Computed values

Q: What does r²SCAN give for cubic N1 Nb3 Pt2 (P4132, #213)?
A: The reflectivity at 450 nm is 55 %, the reflectivity at 550 nm is 58 %, the reflectivity at 633 nm is 57 % and the reflectivity at 650 nm is 57 %.

Q: What does r²SCAN give for tetragonal Ag6 Ba1 Sn2 (P4/mmm, #123)?
A: The Ba 5d partial density of states at the Fermi level per eV per Ba atom is 0.36, the Ag 4d partial density of states at the Fermi level per eV per Ag atom is 0.043, the Sn 5s partial density of states at the Fermi level per eV per Sn atom is 0.056 and the Sn 5p partial density of states at the Fermi level per eV per Sn atom is 0.49.

Task: estimate the r²SCAN result for hexagonal Al3 Ba2 Ca3 Ge4 (P-62m, #189).
Answer: minimum Al–Ge interatomic distance 2.51 Å, minimum Ca–Ge interatomic distance 3.15 Å and minimum Ba–Al interatomic distance 3.48 Å

Task: estimate the r2SCAN+U shifted to the HSE06 gap result for cubic Fe1 O6 Pa1 Ra2 (Fm-3m, #225).
Answer: direct optical absorption onset E_onset at 10 μm⁻¹ 4.32 eV, direct absorption coefficient at 589 nm 0.00 per μm and ideal PCE at 0.5 μm absorber thickness (direct transitions only) 0.6 %

Task: estimate the r2SCAN+rVV10 result for tetragonal Ca3 Sn1 Te4 (P4/mmm, #123).
Answer: shear modulus 26.8 GPa, modulus of elasticity in tension 66.6 GPa, Poisson ratio 0.24, ρ_calc 4.85 g/cc, K 42.9 GPa and elastic anisotropy index Aᵁ 1.1

Q: What does r²SCAN give for tetragonal La2 Pd1 Pt3 Zn4 (P-4m2, #115)?
A: The K_0 is 115 GPa.

In experiments on Pd (Fm-3m), the plasma energy is 5.46 eV (Drude fit by eye to infrared optical constants).
Q: What does r²SCAN give for face-centered cubic palladium?
A: The ω_p is 7.51 eV, the rms band velocity at the Fermi level is 4.83 ×10⁵ m/s, the ρ_0λ product is 5.35 ×10⁻¹⁶ Ω m² and the transport spin polarization P_t is -20 %.

Task: estimate the r²SCAN result for orthorhombic In1 Y6 Zn5 (Immm, #71).
Answer: interband contribution to ε_2 at 0.5 eV 21, interband contribution to ε_2 at 0.75 eV 7.1, interband contribution to ε_2 at 1 eV 10, interband contribution to ε_2 at 1.25 eV 22, interband contribution to ε_2 at 1.5 eV 23 and interband contribution to ε_2 at 2 eV 19

Q: What does r2SCAN+rVV10 shifted to the HSE06 gap give for C11H5F4NO (P-1)?
A: The long-wavelength index of refraction is 1.85, the clamped-ion dielectric permittivity ε(∞) is 3.44, the RI at 589 nm is 1.94, the Δn (long-wavelength limit) is 0.662, the birefringence at 589 nm is 0.791 and the Abbe no. is 12.

Q: What does r2SCAN+rVV10 give for rhombohedral Cs1 La1 S1 Se1 (R3m, #160)?
A: The Cs 5p orbital occupancy per atom is 6.0, the band center ε_5p − E_VBM of occupied Cs states is -7.75 eV, the La 5d orbital occupancy per atom is 1.7, the La 4f orbital occupancy per atom is 0.2, the band center ε_4f − E_VBM of occupied La states is -0.58 eV and the Se 4p orbital occupancy per atom is 4.9.

Q: What does r2SCAN+rVV10 give for orthorhombic Cs1 Te3 Tm1 Zn1 (Cmcm, #63)?
A: The hole effective mass along [100] is 0.18 mₑ, the hole effective mass along the c axis is 1.1 mₑ and the b-axis hole mass m_h,b is 2.6 mₑ.

Q: What does r2SCAN+U give for SrNpVO6 (P312)?
A: The mean atomic volume is 14.6 Å³/atom.

Q: What does r²SCAN give for monoclinic Al2 Sc2 Zn1 (C2/m, #12)?
A: The enthalpy of formation is -0.43 eV per atom.

Task: estimate the r2SCAN+U result for tetragonal Ba2 Cu2 O11 Tb2 Ti2 (P4/mmm, #123).
Answer: minimum Ti–O interatomic distance 1.86 Å, minimum Cu–O interatomic distance 1.95 Å, minimum Tb–O interatomic distance 2.41 Å and minimum Ba–O interatomic distance 2.77 Å

Task: estimate the r²SCAN result for rhombohedral Ba2 P1 Pd6 Si1 (R-3m, #166).
Answer: Ba 5d partial density of states at the Fermi level per eV per Ba atom 0.33, Pd 4d partial density of states at the Fermi level per eV per Pd atom 0.26, Si 3p partial density of states at the Fermi level per eV per Si atom 0.91 and P 3p partial density of states at the Fermi level per eV per P atom 0.23

Task: estimate the r2SCAN+rVV10 result for KTmSnCl6 (P312).
Answer: Bader partial charge averaged over K sites 0.88 e, Bader partial charge averaged over Tm sites 2.13 e, Bader partial charge averaged over Sn sites 1.37 e and Bader partial charge averaged over Cl sites -0.73 e